DFT-LDA gives a (100) slab of NiPtSi$_{2}$Ti$_{2}$ [Pmn2$_{1}$] (film thickness 7.4 Å) (remark: doubtful: it includes the strain energy of another functional's geometry) an E$_{surf}$ of 2.7 J/m².

DFT (PBE) predicts that substitutional silver in Pd [Fm-3m] (1 in every 27 substituted) has a substitution energy of 0.0 eV.

DFT (r2SCAN) gives O$_{7}$Sb$_{2}$Si [P6$_{3}$/m] a ΔH$_{f}$ of -1.7 eV/atom.

PBEsol+D3(BJ) gives a neutral oxygen monovacancy (next to 1 Si) in GeO$_{8}$SiSn$_{2}$ [Pmmm] (periodic cell with 24 atoms) a computed widest gap in the density of states around E$_{F}$ of 1.438 eV and a computed HOMO-LUMO energy gap ΔE$_{HL}$ of 1.438 eV.

DFT (PBEsol) gives a neutral nitrogen monovacancy (next to 1 Ge and 3 Mg) in GeMgN$_{2}$ [P3m1] (periodic cell with 36 atoms) a computed widest gap in the density of states around E$_{F}$ of 0.719 eV and a computed HOMO-LUMO energy gap ΔE$_{HL}$ of 0.000 eV. As measured, GeMgN2 (Pna21) has a band gap of 4.28 eV (film, optical transmittance).

LAK predicts that a (100) slab of HfSe$_{4}$Zr [I-4m2] (film thickness 7.9 Å) (remark: doubtful: the cell's symmetry or starting geometry may have kept it from a lower structure) has an ionization potential of 5.7 eV.

DFT (r2SCAN) predicts that a (111) slab of CaCd$_{3}$ [Pm-3m] (film thickness 7.9 Å) has a work function φ of 3.4 eV.

DFT (PBE) gives a (10-10) slab of BiPd [P6$_{3}$/mmc] (film thickness 11.2 Å) an average nearest-neighbor distance ⟨d$_{NN}$⟩ of 2.834 angstrom, a film thickness t from the outermost nuclear positions of 9.610 angstrom and a min. internuclear distance of 2.818 angstrom.

rev-vdW-DF2 predicts that Mo$_{2}$SeTe$_{3}$ [P2$_{1}$/m] has a K$_{0}$ of 41 GPa.

DFT (PBE) predicts that B2 AlFe has a N(E) within ~0.2 eV of E$_{F}$ of 1.085 states/eV per atom, a ⟨v$_{F}$⟩ of 3.203 10⁵ m/s, a spin polarisation in the vicinity of the Fermi level of -74.55 % and a largest atomic spin magnetic moment of 0.704 μ_B. Experiment gives it an ordered moment of 0 μB (for Fe).

DFT (PBEsol) gives GaBNSb [P3m1] a N(E) within ~0.2 eV of E$_{F}$ of 0.139 states/eV per atom.

rSCAN gives the (100) surface of NbAs2 [C2/m] (8.2 Å film) (remark: doubtful: it includes the strain energy of another functional's geometry) an E$_{surf}$ of 1.5 J/m².

PBE+D3(BJ) gives a nanosheet of CdI2-type HfS$_{2}$ (thickness of 5 layers) an energy of cleavage of 0.4 J/m².

DFT (r2SCAN) gives a (001) slab of Ga$_{4}$Ru$_{3}$ [C2/m] (film thickness 14.3 Å) a N(E) within ~0.2 eV of E$_{F}$ of 0.747 states/eV per atom.

MACE-MPA-0+D3(BJ) (machine-learned potential) gives BiSSbTe$_{2}$ [R3m] an atomic volume of 30 Å³ per atom.

DFT (PBE) gives a (111) slab of fluorite-type Al$_{2}$Pt (film thickness 10.2 Å) (remark: doubtful: it includes the strain energy of another functional's geometry) an E$_{surf}$ of 1.2 J/m².

PET-OMat-S (machine-learned potential) gives neutral antisite nickel on the arsenic sublattice in AsNiSe [P2$_{1}$3] (24-atom supercell, referenced to the pure elements) an E$_{form}$ of 1.4 eV.

DFT-LDA gives a nanosheet of SeTeW [R3m] (1 layer thick) an energy of cleavage of 0.2 J/m².

DFT (PBE) gives a (110) slab of half-Heusler CoMnSb (film thickness 4.1 Å) an average nearest-neighbor distance ⟨d$_{NN}$⟩ of 2.350 angstrom, a film thickness t from the outermost nuclear positions of 2.624 angstrom and a min. internuclear distance of 2.260 angstrom.

DFT (PBEsol) gives a neutral tin monovacancy in wurtzite CSn [P6$_{3}$mc] (periodic cell with 36 atoms) (remark: doubtful: the moment doesn't fit the electron count, so bands are partly filled on this k-mesh) a computed widest gap in the density of states around E$_{F}$ of 0.595 eV and a computed HOMO-LUMO energy gap ΔE$_{HL}$ of 0.000 eV.

MACE-MPA-0+D3(BJ) (machine-learned potential) predicts that hexagonal Gd$_{2}$O$_{3}$ has an atomic volume of 14 Å³ per atom. As measured, Gd2O3 (Ia-3) has a volume of 15.80 Å³/atom (293 K, diffraction).

SevenNet-l3i5 (machine-learned potential) predicts that a (100) slab of ORb [Immm] (film thickness 4.2 Å) has an E$_{surf}$ of 0.3 J/m².

PET-OMat-S (machine-learned potential) gives Fe$_{2}$Mn$_{2}$Ni$_{7}$Pt$_{5}$ [P2] an arithmetic mean of the Voigt and Reuss shear moduli of 90.54 GPa, an E$_{VRH}$ of 229.6 GPa, a Γ-point frequency of the computational cell's topmost phonon branch of 269.2 1/cm and an E$_{mix}$ (ref. Fe$_{4}$Pt$_{5}$Ni$_{7}$ and Mn$_{4}$Pt$_{5}$Ni$_{7}$, both Cmm2) of -1.012 meV per atom.

RPBE gives a (001) slab of α-F$_{2}$Pb [Pnma] (film thickness 15.7 Å) an electron affinity of 1.9 eV.

DFT-LDA gives arsenic on the sulfur site in Hf$_{2}$S$_{2}$Se$_{4}$Zr [Cm] (1 in every 6 substituted) (remark: doubtful) a computed widest gap in the density of states around E$_{F}$ of 0.205 eV.

DFT-LDA predicts that SZr [P4/nmm] has an a of 3.556 angstrom, a cell parameter along the c axis of 5.358 angstrom, a ρ$_{calc}$ of 6.044 g/cc, an average nearest-neighbor distance ⟨d$_{NN}$⟩ of 2.575 angstrom and a min. internuclear distance of 2.575 angstrom. Measurements on SZr (P4/nmm) find a = 3.55, c = 6.31 Å (tetragonal).

DFT-LDA gives GaInSe$_{2}$ [R3m] a ΔH$_{f}$ of -0.5 eV/atom.

DFT (r2SCAN) gives iron on the chromium site in rutile CrO$_{2}$ [P4$_{2}$/mnm] (dopant: Fe, 12.5%) a N(E) within ~0.4 eV of E$_{F}$ of 0.264 states/eV per atom, a spin polarisation in the vicinity of the Fermi level of 79.37 %, a total spin moment per cell of 15.98 μ_B and a largest atomic spin magnetic moment of 2.205 μ_B.

PET-OMat-S (machine-learned potential) predicts that Ti5Co [R-3m] (remark: doubtful: the cell and its end members may not have kept one structure) has an alloy formation energy referenced to the P63/mmc phases of titanium and cobalt of -101.6 meV per atom.

DFT (PBE) gives TaW [P2/m] a ΔH$_{f}$ of 0.0 eV/atom.

PBE+D3(BJ) predicts that titanium on the zirconium site in Br$_{3}$Zr [P6$_{3}$/mcm] (dopant: Ti, 16.7%) has an a of 6.696 angstrom, a cell parameter along the c axis of 6.158 angstrom, an average bond length at the dopant site (6 nearest neighbors) of 2.622 angstrom and a per-atom volume change ΔV/V$_{0}$ of -0.523 %.

DFT (PBE) predicts that AlGaN$_{5}$Sc$_{3}$ [Cmcm] has an atomic volume of 11 Å³ per atom.